Q: What does B3LYP give for Be2ZnCdSe4 in Pm?
A: The calculated band gap is 3.18 eV.

Task: estimate the HSE12s result for Nb2V3Al in R-3m (-1.2% biaxial strain in the (11-20) plane).
Answer: calculated band gap 0.00 eV

Q: What does GFN1-xTB (tight binding) give for orthorhombic ordered Ge0.25Sn0.75 in Cmme?
A: The mean atomic volume is 32.4 Å³/atom.

Task: estimate the r2SCAN+SOC result for tetragonal Hg2BeMgTe4 in I-42m.
Answer: formation energy -0.47 eV atom⁻¹

Task: estimate the DFT (LDA) result for tetragonal CuPtNb2 in I4/mmm.
Answer: mean atomic volume 15.0 Å³/atom

Task: estimate the DFT-HSE06 result for ZrZnAl2 in P4/mmm (at 1.5 GPa).
Answer: average DOS within approximately ±0.2 eV of the Fermi level 0.195 states/eV per atom and Fermi velocity averaged over the Fermi surface 10.28 10⁵ m/s

Q: What does DFT-PBEsol give for monoclinic Ga7Sc4Si in Cm?
A: The mean atomic volume is 17.6 Å³/atom.

Q: What does DD-r2SCANH give for tetragonal AgRbC2 in P4/mmm?
A: The calculated minimum vertical band gap is 5.057 eV.

Task: estimate the SOGGA11 result for tetragonal Nb2SrSi2C in P4/mmm.
Answer: formation energy -0.51 eV atom⁻¹

Task: estimate the DFT-r2SCAN result for rhombohedral Al4Ta in R-3m.
Answer: intrinsic resistivity at 300 K 12.4 μΩ-cm

Experiment gives CuI (zincblende, F-43m) at ambient pressure a band gap of 3.12 eV (4 K, exciton absorption series).
Task: estimate the DFT-HSE06 result for gamma-CuI in F-43m (under 2 GPa pressure).
Answer: calculated minimum vertical band gap 2.837 eV

Q: What does SevenNet-0 (machine-learned potential) give for cubic Co8N in Fm-3m (shear strain of +3% between the [001] and [110] directions)?
A: The lowest optical phonon frequency at Γ (imaginary shown as negative) is 113.4 1/cm.

Q: What does DFT-r2SCAN give for tetragonal ordered ZnSn0.5Ge0.5N2 in I-4 (under uniaxial strain of +1% in the [001] direction, other dimensions fixed)?
A: The calculated minimum vertical band gap is 1.107 eV.

Task: estimate the SCAN result for rhombohedral ordered Si0.5Sn0.5 in R-3m.
Answer: average DOS within approximately ±0.2 eV of the Fermi level 0.212 states/eV per atom and Fermi velocity averaged over the Fermi surface 4.567 10⁵ m/s

Task: estimate the DFT-r2SCAN result for PtAu2 in P-3m1.
Answer: average DOS within approximately ±0.4 eV of the Fermi level 0.397 states/eV per atom and maximum phonon frequency at Γ (simulation cell) 164.3 1/cm

In the lab, HfSiO4 (I41/amd) shows a volume of 10.73 Å³/atom (diffraction).
Task: estimate the r2SCAN+SOC result for tetragonal HfSiO4 in I4_1/amd.
Answer: mean atomic volume 10.8 Å³/atom